crystal & space group & system & method & remark & result & expt. \\
\hline
CsNdS2 & R-3m & - & DFT-PBEsol & - & highest spin magnetic moment among all atomic sites 2.910 Bohr magnetons & - \\
K2MnCl4Br2 & I4/mmm & - & PBEsol+U & - & highest spin magnetic moment among all atomic sites 3.514 Bohr magnetons & - \\
CdLa2VO6 & R-3 & - & PBEsol+U & - & highest spin magnetic moment among all atomic sites 0.950 Bohr magnetons & - \\
cubic double perovskite Sr2MnWO6 & Fm-3m & - & WC & - & highest spin magnetic moment among all atomic sites 4.333 Bohr magnetons & Sr2MnWO6 (P21/c): ordered moment = 4.54 μB (for Mn, 2.4 K, neutron powder diffraction) \\
Ba2LaRuO6 & P-1 & (100) biaxial strain, ε = -0.5% & DFT-PBEsol & not the ground state & highest spin magnetic moment among all atomic sites 1.664 Bohr magnetons; total energy per atom referenced to zero strain 0.392 meV atom⁻¹; average in-plane stress (σ_xx + σ_yy)/2 (tensile > 0) -0.810 GPa & unstrained Ba2LaRuO6 (P-1): ordered moment = 1.96 μB (powder, for Ru, neutron diffraction) \\
Mg2NiO3 & P-3m1 & - & r²SCAN+rVV10 & - & highest spin magnetic moment among all atomic sites 1.670 Bohr magnetons & - \\